DFT results

[HSE06+BSE] LiFeHfTiO6 in R3: Eb^exc of the direct-exciton ground state = 0.858 eV, excitation energy of the lowest-lying bright excitonic state = 3.823 eV, refractive index at λ = 589 nm from the Bethe–Salpeter equation = 2.231
[r²SCAN+rVV10] Ti3VTe6 in R-3 (remark: doubtful: it includes the strain energy of another functional's geometry): ΔHf = -0.8 eV atom⁻¹
[DFT-r2SCAN] AgNa2Cl3 in P-3m1, in the KNa2Cl3 lattice: bulk modulus = 18 GPa
[DFT-r2SCAN] ScIrFeB2 in I-4m2: cell volume per atom = 11 Å³/atom
[DFT-r2SCAN] TiMoNiAl5 in Pmm2: length of lattice vector a = 3.634 Å, unit cell dimension b = 3.817 Å, c = 8.386 Å, ρ_calc = 4.817 g/cm3, avg. NN distance rNN = 2.637 Å
[r²SCANh] Sc4Ag4Te7Se in R3m, in the Sc4In4Te7Se lattice: theoretical bandgap energy = 1.0 eV
[r²SCAN+rVV10] SiMnSe4 in C2/m, -1% biaxial strain in the (100) plane: magnetic moment per atom = 0.5 Bohr magnetons per atom
[DFT-r2SCAN] Rb3CrSe4 in I-43m: DOS within ~0.2 eV of EF = 0.531 states/eV per atom, spin polarisation in the vicinity of the Fermi level = 100 %, maximum local spin moment = 1.405 μB
[DFT-PBEsol] Sr6AlGaO2 in P4/mmm, P4/mmm order with 33% unlike pairs: DOS within ~0.4 eV of EF = 0.705 states/eV per atom, energy per atom referenced to the Fm-3m atomic arrangement = -0.350 meV atom⁻¹
[GFN1-xTB (tight binding)] ZrW4Se10 in P-3m1: cell volume per atom = 19 Å³/atom
[SevenNet-l3i5+D3(BJ) (machine-learned potential)] PtS2 in R-3m (remark: doubtful: it relaxed to a cell whose proportions differ from the given one's by over 8%): cell volume per atom = 21 Å³/atom [experiment: PtS2 (P-3m1): volume = 18.26 Å³/atom (diffraction)]
[DFT-HSE06] HfZrTiSe6 in Cm: theoretical bandgap energy = 0.7 eV